{"formula": "2H-MoSe2", "xc": "r2SCAN0, Reuss's bound, as under hydrostatic pressure", "bulk modulus [GPa]": 17, "measured": "bulk modulus = 45.7 GPa"}
{"formula": "C15 CaAl2", "sg": "Fd-3m, No. 227", "xc": "revPBE+D3", "volume [Å³/atom]": 20.2, "measured": "volume = 21.49 Å³/atom (diffraction)"}
{"formula": "tetragonal KN3", "sg": "I4/mcm, No. 140", "xc": "PBE0", "formation energy [eV/atom]": -0.06, "measured": "formation enthalpy = -0.33 kcal/mol"}
{"formula": "CsCl-type CsI", "xc": "HSE06+D3", "lattice constant a [Å]": 4.485, "measured": "a = 4.57 Å (CsCl type, 298 K)"}
{"formula": "Heusler Mn2VAl", "sg": "Fm-3m", "xc": "HSEsol", "formation energy [eV/atom]": -0.35}
{"formula": "GdAg2", "sg": "I4/mmm", "xc": "LAK", "volume [Å³/atom]": 23.7, "measured": "volume = 21.84 Å³/atom (diffraction)"}
{"formula": "Li2Mo2O5(SeO3)2", "sg": "Pmn21", "xc": "r2SCAN+D4", "volume [Å³/atom]": 12.8}
{"formula": "β-K2CrO4", "xc": "PET-MAD, harmonic, on a structure that the potential relaxed and DFT didn't", "remark": "without LO-TO splitting", "highest zone-center phonon frequency [cm-1]": 958}